DFT results

* Sr2Ag3In (Cm): r2SCAN meta-GGA electrical resistivity at 300 K 44 uOhm cm
* Ti2PbSi3 (Pmmn): DFT (PBEsol) electrical resistivity at 300 K 42 uOhm cm
* PrRe2Si2 (Imma): r2SCAN meta-GGA electrical resistivity at 300 K 41 uOhm cm
* In3PtSr2 (Cm, #8): DFT (PBEsol) electrical resistivity at 300 K 34 uOhm cm
* Li3Ni7P4 (C2/m): r2SCAN meta-GGA electrical resistivity at 300 K 41 uOhm cm
* Ti3AlC2 (P63/mmc): DFT (PBEsol) electrical resistivity at 300 K 16 uOhm cm [lab value: resistivity = 40 μΩ cm (hexagonal 312 MAX phase, ceramic, 300 K, literature transport measurement)]
* MoTaN (P4/nmm, #129): r2SCAN meta-GGA electrical resistivity at 300 K 12 uOhm cm
* Ta4Nb4Ru (I4/mmm): r2SCAN meta-GGA electrical resistivity at 300 K 25 uOhm cm
* Pt2MoSi3 (Pmc2_1, #26): DFT (PBEsol) electrical resistivity at 300 K 21 uOhm cm
* SnY5Te4 (I4/m, #87): r2SCAN meta-GGA electrical resistivity at 300 K 32 uOhm cm
* Mg3Au2Hg (P4/mmm): r2SCAN meta-GGA electrical resistivity at 300 K 7 uOhm cm
* Mg2RhAl4Ge2 (I4/mmm): r2SCAN meta-GGA electrical resistivity at 300 K 29 uOhm cm
* ZnZr3N (Cmcm, #63): r2SCAN meta-GGA electrical resistivity at 300 K 57 uOhm cm
* Sc3LiS4 (Cmmm, #65): r2SCAN meta-GGA electrical resistivity at 300 K 31 uOhm cm
* Zn2Ca2Si3 (Cmcm, #63): r2SCAN meta-GGA electrical resistivity at 300 K 87 uOhm cm
* La5Au2 (C2/c): r2SCAN meta-GGA electrical resistivity at 300 K 262 uOhm cm